At the r²SCAN level, monoclinic Ag2Ga2STe3 (C2, monoclinic) (at a pressure of 4.5 GPa) (remark: without LO-TO splitting) shows a highest zone-center phonon frequency of 354 cm-1. According to MEAM (force field), Cu3Au-type MnNi3 (-2% uniaxial strain parallel to [110]) (remark: without LO-TO splitting) has a highest zone-center phonon frequency of 332 cm-1. According to r²SCAN, rhombohedral CdZn4S3Te2 (R3m, rhombohedral) (+1.5% (11-20) biaxial strain) (remark: without LO-TO splitting) has a highest zone-center phonon frequency of 322 cm-1. At the GGA-PBEsol level, orthorhombic K2PtS2 (Immm, orthorhombic) (+3% (010) biaxial strain, out-of-plane dimension fixed) (remark: without LO-TO splitting) shows a highest zone-center phonon frequency of 339 cm-1. According to HSE, tetragonal MoPtAl2 (P4/mmm, tetragonal) (remark: doubtful: differences from other cells or methods may come from unequal k-meshes, smearings or other settings; without LO-TO splitting) has a highest zone-center phonon frequency of 345 cm-1. At the HSE level, SrCaNBr (R-3m) (on the lattice of SrCaNI) (remark: without LO-TO splitting) shows a highest zone-center phonon frequency of 440 cm-1. At the HISS level, tetragonal ScZr2MgN (P4/mmm, tetragonal) (remark: without LO-TO splitting) shows a highest zone-center phonon frequency of 537 cm-1. According to r²SCAN, Cd5S4Se (R3m) (at 6 GPa) (remark: without LO-TO splitting) has a highest zone-center phonon frequency of 329 cm-1. According to r²SCAN, cubic Sr6AlFeO2 (Fm-3m, cubic) (-1.5% uniaxial strain parallel to [111]) (remark: doubtful; without LO-TO splitting) has a highest zone-center phonon frequency of 299 cm-1. At the GGA-PBEsol level, LiIrSe2 (R-3m) (remark: without LO-TO splitting) shows a highest zone-center phonon frequency of 213 cm-1. At the GFN1-xTB (tight binding) level, cubic BAs (F-43m) (+3% uniaxial strain along [001]) (remark: without LO-TO splitting) shows a highest zone-center phonon frequency of 687 cm-1. Measurements on unstrained BAs (zinc blende, F-43m) find a highest zone-centre phonon of 697.7 cm⁻¹ (single crystal, Raman spectroscopy). According to PET-OMat-S (machine-learned potential), tetragonal Ta4FeCo (I422, tetragonal) (remark: without LO-TO splitting) has a highest zone-center phonon frequency of 288 cm-1. According to PET-OMAD-S (machine-learned potential), SrMg2AuGa (I4mm) (remark: without LO-TO splitting) has a highest zone-center phonon frequency of 252 cm-1. At the HSE06+D3(BJ) level, 2H-NbS2 (+2% uniaxial strain parallel to [11-20]) (remark: without LO-TO splitting) shows a highest zone-center phonon frequency of 433 cm-1. As measured, unstrained NbS2 (3-layer polytype, R3m) has a highest zone-centre phonon of 450 cm⁻¹ (Raman spectroscopy). At the PET-OMAD-S (machine-learned potential) level, monoclinic Cd4S3Te (Cm, monoclinic) (uniaxially strained by -1.5% along [100], zero transverse strain) (remark: without LO-TO splitting) shows a highest zone-center phonon frequency of 285 cm-1. At the HISS level, Sr2AuO4 (I4/mmm) (remark: without LO-TO splitting) shows a highest zone-center phonon frequency of 666 cm-1. According to SevenNet-0 (machine-learned potential), cubic BaSr3O4 (Pm-3m, cubic) (+1% (001) biaxial strain) (remark: without LO-TO splitting) has a highest zone-center phonon frequency of 283 cm-1. At the r2SCAN+D3(BJ) level, Bi4As2Se3 (P-3m1) (-2% uniaxial strain along [1-100]) (remark: without LO-TO splitting) shows a highest zone-center phonon frequency of 183 cm-1. According to r²SCAN, orthorhombic InAsO4 (Cmcm, orthorhombic) (remark: without LO-TO splitting) has a highest zone-center phonon frequency of 905 cm-1. According to r²SCAN, Cr2Co (Fd-3m) (remark: without LO-TO splitting) has a highest zone-center phonon frequency of 309 cm-1. At the HSE level, trigonal CaMg5P4 (P-3m1, trigonal) (+2.4% (0001) biaxial strain) (remark: without LO-TO splitting) shows a highest zone-center phonon frequency of 355 cm-1. At the GGA-PBEsol level, tetragonal Sr3Ga2O6 (I4/mmm, tetragonal) (remark: without LO-TO splitting) shows a highest zone-center phonon frequency of 636 cm-1. According to optB88-vdW, hexagonal SrAuAg (P-6m2, hexagonal) (remark: without LO-TO splitting) has a highest zone-center phonon frequency of 144 cm-1. At the SG4 level, CuGa3P2Se2 (P-4m2) (remark: without LO-TO splitting) shows a highest zone-center phonon frequency of 365 cm-1. At the PET-OMat-S (machine-learned potential) level, orthorhombic TiMo2TaSi4 (Pmm2, orthorhombic) (remark: without LO-TO splitting) shows a highest zone-center phonon frequency of 420 cm-1. At the GGA-PBEsol level, orthorhombic SrCaCdAsSb (Cmc2_1, orthorhombic) (+1% uniaxial strain parallel to [100]) (remark: without LO-TO splitting) shows a highest zone-center phonon frequency of 217 cm-1. At the GGA-PBEsol level, Pt2Mo-type MoNi2 (Immm) (remark: without LO-TO splitting) shows a highest zone-center phonon frequency of 259 cm-1. At the r2SCAN+D3(BJ)-ATM level, hexagonal BaSiTeO6 (P-6c2, hexagonal) (remark: without LO-TO splitting) shows a highest zone-center phonon frequency of 819 cm-1. According to BEEF-vdW, CaPd2AsP3 (Imm2) (-1.2% biaxial strain in the (001) plane) (remark: without LO-TO splitting) has a highest zone-center phonon frequency of 492 cm-1. At the HSE level, BaGeF6 (R-3) (remark: without LO-TO splitting) shows a highest zone-center phonon frequency of 632 cm-1. At the r²SCAN level, rhombohedral PtAgCu3 (R3m, rhombohedral) (remark: without LO-TO splitting) shows a highest zone-center phonon frequency of 246 cm-1. At the MACE-MPA-0 (machine-learned potential) level, In3Al2P2As3 (R3m) (remark: without LO-TO splitting) shows a highest zone-center phonon frequency of 408 cm-1.